{"compound": "CdMg4O5", "space_group": "I-4m2", "system": "-1.6% biaxial strain in the (001) plane", "method": "LDA", "remark": "doubtful", "directionally averaged hole effective mass (harmonic mean) [mₑ]": 1.353}
{"compound": "ScTaNb₂Mn₂", "space_group": "#44", "method": "PBEsol", "density of states within about 0.2 eV of the Fermi energy [states/eV per atom]": 0.733}
{"compound": "Al₃GaP₄", "space_group": "#8", "system": "+1.2% uniaxial strain parallel to [010]", "method": "PBEsol", "lattice constant a [Å]": 14.29, "b-axis length [Å]": 3.903, "cell parameter along the c axis [Å]": 6.645, "density [g/cm³]": 2.780, "mean nearest-neighbor separation [Å]": 2.364, "minimum first-shell coordination distance d_min of Al [Å]": 2.362}
{"compound": "CuS", "space_group": "#131", "system": "-1.5% uniaxial strain parallel to [110]", "method": "r2SCAN", "V/N [Å3/atom]": 17.8, "experimental value": "unstrained CuS (P63/mmc): volume = 16.97 Å³/atom (diffraction)"}
{"compound": "Ge3Sn", "space_group": "P-4m2", "method": "GFN1-xTB (tight binding)", "lowest zone-center optical phonon frequency (negative if imaginary) [cm^-1]": 28.94}
{"compound": "GeZn₃O₄", "space_group": "#156", "method": "PBE", "heat of formation [eV per atom]": -1.20}
{"compound": "2H graphite (C)", "system": "+3% (0001) biaxial strain, out-of-plane dimension fixed", "method": "rVV10", "ΔE vs. the undeformed cell [meV per atom]": 56.49, "average in-plane stress (σxx + σyy)/2 (tensile > 0) [GPa]": 31.66}
{"compound": "V2WMoS8", "space_group": "P-6m2", "system": "-0.75% biaxial strain in the (0001) plane", "method": "LDA", "net spin moment [Bohr magnetons per atom]": 0.00}
{"compound": "W₂V₂S₅Se₃", "space_group": "#156", "method": "PW91", "theoretical band gap Eg [eV]": 0.00}
{"compound": "VNbAs₂Cl₂", "space_group": "#10", "system": "+3% equibiaxial strain in (010)", "method": "PBEsol", "net spin moment [Bohr magnetons per atom]": 0.00}
{"compound": "BN", "space_group": "Fmm2", "method": "LDA", "V/N [Å3/atom]": 8.8, "experimental value": "BN (F-43m): volume = 5.91 Å³/atom (diffraction)"}
{"compound": "Mg₃Zn₂O₅", "space_group": "#12", "system": "+1.6% equibiaxial strain in (001)", "method": "PBE", "V/N [Å3/atom]": 10.0}
{"compound": "ScYAl₂N₄", "space_group": "#111", "method": "PBEsol", "incompressibility [GPa]": 157}
{"compound": "HfGeO₄", "space_group": "#115", "system": "constrained to the HfVO₄ lattice", "method": "revTPSS", "average electron effective mass [mₑ]": 0.23}
{"compound": "BiSbSe₃", "space_group": "#8", "method": "PBE+D3(BJ)", "theoretical band gap Eg [eV]": 0.22}
{"compound": "Sb2TiAlO6", "space_group": "Pmm2", "system": "at 7.5 GPa", "method": "HSEsol", "net spin moment [Bohr magnetons per atom]": 0.09}